Computed values

NiPtF6 in R-3, -1.5% biaxial strain in the (10-10) plane / B1WC / largest spin moment on one atom 1.755 μB
Ga<sub>2</sub>CoSe<sub>4</sub> in I-42m, (001) in-plane biaxial strain of +1.5%, no out-of-plane cell relaxation / HISS / largest spin moment on one atom 2.652 μB / energy relative to the unstrained cell 3.852 meV/atom / mean in-plane stress, positive in tension 1.670 GPa
Al<sub>3</sub>GdLa<sub>2</sub>Te<sub>6</sub> in P1 / TPSSh / largest spin moment on one atom 6.792 μB
NiPdF<sub>6</sub> in R-3 / revTPSS / largest spin moment on one atom 1.622 μB
Gd<sub>4</sub>O<sub>4</sub>SeS in C2/m / PBEsol+SOC / largest spin moment on one atom 6.736 μB / largest orbital moment on one atom, in size 0.020 μB
OsCsF<sub>6</sub> in R-3, +1.5% uniaxial strain parallel to [1-100] / vdW-DF-cx / largest spin moment on one atom 2.166 μB
SnMnBa in P4/nmm / PBEsol+SOC / largest spin moment on one atom 3.827 μB / largest orbital moment on one atom, in size 0.024 μB
Bi<sub>2</sub>CeLi<sub>3</sub> in P-3m1, -1.5% (10-10) biaxial strain / DFT-PBEsol / largest spin moment on one atom 0.925 μB / energy relative to the unstrained cell 2.769 meV/atom / mean in-plane stress, positive in tension -1.311 GPa
V<sub>3</sub>Ba<sub>2</sub>O<sub>9</sub> in P2<sub>1</sub>, (001) in-plane biaxial strain of +1%, no out-of-plane cell relaxation / HSE12 / largest spin moment on one atom 0.789 μB / energy relative to the unstrained cell 1.209 meV/atom / mean in-plane stress, positive in tension 1.286 GPa
MoSn<sub>2</sub>SiO<sub>6</sub> in R3 / rVV10 (remark: doubtful: two programs disagree under rVV10) / largest spin moment on one atom 1.223 μB
FeNaCs<sub>2</sub>Cl<sub>6</sub> double perovskite, strained +1.5% in shear between [001] and [110] / B1WC / largest spin moment on one atom 4.025 μB / energy relative to the unstrained cell 0.281 meV/atom / shear stress 0.176 GPa [lab value: unstrained FeNaCs2Cl6 (Fm-3m): ordered moment 3.4 μB (for Fe, 1.5 K, neutron powder diffraction)]
AgO<sub>2</sub>F<sub>6</sub> in P-1, under 1 GPa / vdW-DF-C09 / largest spin moment on one atom 0.443 μB